First-principles data

| Compound | Symmetry | System | Theory | Remark | Result | measured |
|---|---|---|---|---|---|---|
| ZrO2 | P42/nmc | (100) surface, 9.0 Å film | MACE-MPA-0+D3(BJ) (machine-learned potential) | - | specific surface energy 1.64 J m-2 | ZrO2 (tetragonal, P42/nmc): mean surface energy 0.9 J/m² (powder, nanostructure, surface enthalpy, nanocrystalline, area from XRD crystallite size, oxide melt solution calorimetry) |
| Nb4C3 | R-3m | - | GGA-PBEsol | - | mean atomic volume 12.2 Å³ per atom | - |
| orthorhombic Si2CN4 | Aea2 | (1 0 0) surface, t_film = 5.5 Å | optB88-vdW | - | ionization potential (IP) 6.56 eV | - |
| rhombohedral PdPtF6 | R-3 | - | r2SCAN meta-GGA | - | electronic density of states near the Fermi level (within about 0.2 eV) 1.060 states/eV per atom | - |
| CoPtPdNi | P4mm | (110) surface, 5.6 Å film | GGA-PBEsol | - | electronic density of states near the Fermi level (within about 0.2 eV) 1.488 states/eV per atom; spin polarization near the Fermi level -62.34 %; largest local spin magnetic moment μ_spin 2.063 μB | - |
| C40 tungsten disilicide | - | indium at the silicon position, 1 out of 18 | GGA-PBE | - | lattice constant a 4.672 Å; lattice constant c 6.654 Å; mean distance between the dopant and its 10 nearest neighbours 2.730 Å; relative variation of the volume per atom 2.624 % | - |
| baddeleyite-type hafnium oxide | - | - | SevenNet-l3i5 (machine-learned potential) | - | ΔHf -3.56 eV atom⁻¹ | formation enthalpy -1145 kJ/mol, or -3.955 eV/atom (298 K, Barin thermochemical tables) |
| trigonal SnGe2SeTe2 | P3m1 | (11-20) surface, t_film = 6.3 Å | GGA-PBEsol | - | ionization potential (IP) 4.65 eV | - |
| monoclinic CrPS4 (chromium thiophosphate) | C2/m | atomically thin sheet, 1L nanosheet | rev-vdW-DF2 | - | cleaving energy 0.30 J m-2 | - |
| lonsdaleite (carbon) | - | substitutional gallium dopant, 1 out of 72 | r2SCAN meta-GGA | - | lattice constant a 2.524 Å; lattice constant c 4.209 Å; mean distance between the dopant and its 4 nearest neighbours 1.797 Å; relative variation of the volume per atom 2.639 % | - |
| trigonal TaSiC2 | P3m1 | - | GGA-PBEsol | - | B0 215 GPa | - |
| orthorhombic W2MoSi6 | C222 | - | SCAN | doubtful: it includes the strain energy of another functional's geometry | ΔHf -0.26 eV atom⁻¹ | - |
| monoclinic Zr2CN | Pm | - | r2SCAN meta-GGA | - | lattice constant a 5.514 Å; b 3.246 Å; lattice constant c 11.24 Å; conventional unit cell angle β 90.05 deg | - |
| trigonal ordered Cd0.5Zn0.5Te | P3m1 | bismuth at the cadmium position, 1 out of 9 | GGA-PBEsol | - | lattice constant a 4.423 Å; lattice constant c 7.439 Å; mean distance between the dopant and its 4 nearest neighbours 3.015 Å; relative variation of the volume per atom 1.622 % | - |
| monoclinic In3AlGa2Sb6 | C2 | - | PBE+D3(BJ) | doubtful: it includes the strain energy of another functional's geometry | enthalpy of mixing ΔH_mix from the P-4m2 end members InGaSb2 and InAlSb2 0.995 meV/atom | - |
| trigonal W2MoCrN4 | P-3m1 | - | vdW-DF-cx | doubtful | electronic density of states near the Fermi level (within about 0.4 eV) 0.501 states/eV per atom | - |